SnGe₅Se₂Te₄ (Cm), -1% uniaxial strain along [001]
functional: DFT-PBE
effective mass of electrons: 0.28 m_e

PbLiOF (P4/nmm)
functional: SevenNet-l3i5 (machine-learned potential)
remark: without LO-TO splitting
maximum zone-center phonon frequency (no LO-TO splitting): 552 1/cm

CSi₅ (C2/m)
functional: DFT (LDA)
ΔEf: 0.27 eV/atom

La₂Ni₅Cu₅ (Amm2), -1.5% biaxial strain in the (001) plane
functional: optB88-vdW
computed bandgap: 0.00 eV

ZrSnO₄ (P-3m1), -1.5% biaxial strain in the (0001) plane
functional: PBE+D3(BJ)
volume per atom: 13.6 Å³ per atom

PdNiGe₂ (P2₁/c), +3% biaxial strain in the (001) plane
functional: DFT-PBE
density of states N(E) averaged over approximately EF ± 0.4 eV: 0.364 states/eV per atom
E(ε) − E(0): 11.78 meV/atom
mean in-plane stress σ∥ (positive = tensile): 3.885 GPa

Fe₃Ni₄ (C2/m), -3% biaxial strain in the (100) plane, other dimensions held
functional: WC
total magnetic moment per atom: 1.47 μ_B/atom

Ti2GaAl (Pmm2), +3% uniaxial strain along [100], other dimensions held
functional: WC
density of states N(E) averaged over approximately EF ± 0.4 eV: 0.788 states/eV per atom

β-Cr₂N
functional: PW91
density of states N(E) averaged over approximately EF ± 0.2 eV: 1.031 states/eV per atom

Pt3NiAl4 (R3), +2.4% biaxial strain in the (0001) plane, other dimensions held
functional: EAM (force field)
E(ε) − E(0): 14.51 meV/atom
mean in-plane stress σ∥ (positive = tensile): 6.079 GPa

HgBe₃S₂Se₂ (P3m1)
functional: HSE06@PBE
computed direct band gap: 2.418 eV

KNbO₃ (Pm-3m)
functional: revPBE
remark: without LO-TO splitting
maximum zone-center phonon frequency (no LO-TO splitting): 454 1/cm
observed: highest zone-centre phonon = 815 cm⁻¹ (cubic, 1180 K, LO3 mode, IR reflectance)

Ti4GeCSn2 (Pm)
functional: DFT-PBEsol
density of states N(E) averaged over approximately EF ± 0.2 eV: 0.696 states/eV per atom

Cs₅KFe₂O₅ (Cm)
functional: PBE+U
largest local magnetic moment (spin contribution): 3.660 Bohr magnetons

MnPtS₂ (P-3m1)
functional: DFT-PBE
remark: not the ground state
density of states N(E) averaged over approximately EF ± 0.4 eV: 0.598 states/eV per atom
largest local magnetic moment (spin contribution): 3.438 Bohr magnetons

ordered Ge₀.₅Si₂.₅N₄ (Pm)
functional: PET-OMAD-S (machine-learned potential)
volume per atom: 10.8 Å³ per atom

Ba2RuTaO6 (Fm-3m)
functional: DFT (LDA)
density of states N(E) averaged over approximately EF ± 0.2 eV: 0.404 states/eV per atom
spin polarization near the Fermi level: -49.36 %
largest local magnetic moment (spin contribution): 0.613 Bohr magnetons

Cu₃SbS₄ (I-43m), on the lattice of Na3SbS4
functional: DFT-r2SCAN
computed direct band gap: 0.616 eV
observed: unstrained Cu3SbS4 (famatinite, I-42m): band gap = 0.74 eV (298 K)

IF₃ (Cmc2₁)
functional: rev-vdW-DF2
remark: doubtful
lattice constant a: 5.307 Å
unit cell dimension b: 7.846 Å

rock-salt InN (Fm-3m)
functional: DFT-PBE
bulk modulus B0: 162 GPa
observed: bulk modulus = 170 GPa

In₄NSb₃ (P-4m2)
functional: DFT-PBEsol
C33: 66.20 GPa
C44: 21.89 GPa
Poisson's ratio from the Hill-averaged bulk and shear moduli: 0.365
empirical-model Hv: 2.400 GPa
longitudinal wave velocity of the polycrystalline aggregate: 3.509 km s⁻¹
transverse wave speed cT in a polycrystalline solid: 1.618 km s⁻¹

hexagonal CdS, +1.2% biaxial strain in the (11-20) plane
functional: DFT-PBEsol
hole eff. mass (directional harmonic avg.): 0.319 m_e
E(ε) − E(0): 1.562 meV/atom
mean in-plane stress σ∥ (positive = tensile): 0.995 GPa
observed: unstrained CdS (P63mc): hole mass = 0.8 m_e (density-of-states)

shcherbinaite (V₂O₅), +0.5% biaxial strain in the (100) plane
functional: DFT-PBEsol
maximum distance from O to its first-shell neighbors: 2.034 Å
strain perpendicular to the (100) plane: -0.288 %

Ni₃Cu₃Sn₂ (R3m)
functional: WC
ΔEf: -0.01 eV/atom

KRbAu2 (Fm-3m), -2.4% biaxial strain in the (001) plane, other dimensions held
functional: DFT-PBE
E(ε) − E(0): 4.212 meV/atom
mean in-plane stress σ∥ (positive = tensile): -0.784 GPa

Zr₂VRu₃Si₃ (Amm2), +1.5% uniaxial strain along [001]
functional: DFT-PBEsol
total magnetic moment per atom: 0.13 μ_B/atom

D03 Fe₃Al
functional: DFT (LDA)
remark: doubtful: it includes the strain energy of another functional's geometry
ΔEf: -0.17 eV/atom
observed: formation enthalpy = -78 kJ/mol, or -0.202 eV/atom (assessed experimental data)

ordered In₀.₅Ga₀.₅Se, 2D sheet
functional: PET-OMAD-S (machine-learned potential)
mean 2D Young's modulus: 52.92 N/m

Ga3AlO6 (R3), +1.5% uniaxial strain along [0001]
functional: DFT-PBEsol
static k value: 14.1

ordered PdTe₀.₅Se₀.₅S, 2D sheet, -1% biaxial strain in its plane
functional: PBE0@PBE
remark: doubtful
E_vac − E_VBM: 6.27 eV

Rh
functional: DFT (LDA)
bulk modulus B0: 322 GPa
observed: bulk modulus = 280 GPa (fcc, 298 K, annealed)

ordered Sn₀.₅Ge₀.₅Se₀.₅Te₀.₅ (P4mm)
functional: PBE0
remark: doubtful: the step to a band edge, which was taken from another method's bands, may not hold here
computed bandgap: 0.91 eV